Compound	Symmetry	System	Theory	Remark	Result	measured
Sr$_2$Ca$_2$Zn$_2$P$_2$BiSb	No. 8	-	r2SCAN	doubtful	conduction-band effective mass 0.28 m0	-
Sc$_3$CuNi$_2$	No. 123	-	HSE06	-	ΔH$_f$ -0.43 eV/atom	-
ZnIn$_2$S$_2$Se$_2$	No. 1	P = 2 GPa	PBEsol	without LO-TO splitting	highest-frequency Γ mode without LO–TO splitting 319 cm^-1	-
CuAl	No. 131	-	EAM (force field)	-	volume per atom 14.5 Å^3/atom	CuAl (C2/m): volume = 14.03 Å³/atom (diffraction)
LiBaOH	No. 129	-	PBEsol	-	static dielectric constant ε$_0$ 21.2	-
GePb$_5$C$_2$	No. 25	-	LDA	-	volume per atom 24.7 Å^3/atom	-
In$_3$PAs$_2$	No. 36	-	r2SCAN	-	ρ$_{calc}$ 5.280 g cm⁻³; average nearest-neighbor distance 2.587 angstrom; lattice parameter a 12.79 angstrom; unit-cell parameter b 7.382 angstrom; lattice parameter c 7.001 angstrom; mean distance d$_{avg}$ of the 4 nearest atoms from the In site 2.616 angstrom	-
Rb$_2$PbCl$_6$	No. 164	-	r2SCAN+rVV10	-	ΔH$_f$ -1.59 eV/atom	Rb2PbCl6 (Fm-3m): formation enthalpy = -1293 kJ/mol (single crystal, 298 K)
Zr$_2$RuIn	No. 123	-	optB86b-vdW	-	density of states within about 0.2 eV of the Fermi energy 0.829 states/eV per atom	-
SbNbO$_4$	No. 88	-	PBEsol	-	ΔH$_f$ -2.06 eV/atom	-
OsGa	No. 221	lattice parameters set to FeGa values	HISS	-	density of states within about 0.2 eV of the Fermi energy 0.635 states/eV per atom; average Fermi velocity 6.967 10⁵ m/s	-
Mg$_3$ZnO$_4$	No. 221	uniaxial [111] strain of -4.5%	rigid-ion Morse (force field)	-	volume per atom 9.2 Å^3/atom	-
YInO$_3$	No. 161	-	r2SCAN	-	hole eff. mass (directional harmonic avg.) 2.113 m0; highest Gamma-point phonon wavenumber of the calculated cell 595.2 cm^-1; ΔH$_{mix}$ relative to In$_2$O$_3$ (R-3c) and Y$_2$O$_3$ (R-3c) 10.89 meV atom⁻¹	-
BaPt$_3$Ge$_2$	No. 191	-	HSE06	doubtful: it includes the strain energy of another functional's geometry	ΔH$_f$ -0.74 eV/atom	-
Rh$_3$Pt$_6$Zn$_2$Cd	No. 12	-	HSE06	-	calculated electronic band gap 0.00 eV	-
Hf2ZrS6	Cm	-	r2SCAN	-	volume per atom 22.8 Å^3/atom	-
Ta$_2$V$_3$Mn	No. 166	lattice parameters set to Zr$_2$V$_3$Mn values	HSE06	-	frequency of the lowest Γ-point optical mode (negative values denote imaginary frequencies) 131.5 cm^-1	-
MoGe	No. 221	lattice parameters set to MoSi values	HSEsol	doubtful	average Fermi velocity 5.430 10⁵ m/s	-
ZrTiV$_{10}$	No. 12	-	PBEsol	-	bulk modulus K 167 GPa	-
PbZn$_3$Se$_2$Te$_2$	No. 6	-	AM05	-	volume per atom 28.6 Å^3/atom	-
Cs2SrF4	I4/mmm	-1% biaxial strain in the (001) plane	PBEsol+D3(BJ)	-	volume per atom 21.7 Å^3/atom	-
KGaPH	P3m1	-	r2SCAN	-	ΔH$_f$ -0.50 eV/atom	-
AgGaSe$_2$O$_8$	No. 12	-	r2SCAN	-	calculated electronic band gap 1.83 eV	-
CsClF2	Pnnm	-	r2SCAN+D3(BJ)-ATM	-	calculated electronic band gap 4.31 eV	-
Al$_6$P$_5$As	No. 115	uniaxial [001] strain of -1.6%	r2SCAN	-	average lateral strain 0.533 %	-
RuCu$_2$Al$_3$	No. 164	-	r2SCAN	-	volume per atom 13.0 Å^3/atom	-
Zn$_3$BeN$_2$O	No. 123	-	AM05	-	density of states within about 0.2 eV of the Fermi energy 0.070 states/eV per atom	-
NbMo	No. 12	-	MACE-MPA-0 (machine-learned potential)	-	bulk modulus K 247 GPa	-
Ga$_4$AlSb$_3$As$_2$	No. 44	-	SevenNet-0 (machine-learned potential)	without LO-TO splitting	highest-frequency Γ mode without LO–TO splitting 294 cm^-1	-
ZrNb$_2$C$_2$	No. 166	-	HSE03	-	density of states within about 0.2 eV of the Fermi energy 0.217 states/eV per atom	-
Ba$_2$HgTe$_2$F$_2$	No. 115	-	r2SCAN	-	calculated smallest direct gap 1.459 eV	-
orthorhombic LaLuO$_3$	-	uniaxial [100] strain of +2%	HSEsol	-	calculated smallest direct gap 6.205 eV	unstrained LaLuO3 (perovskite, Pnma): optical gap = 5.6 eV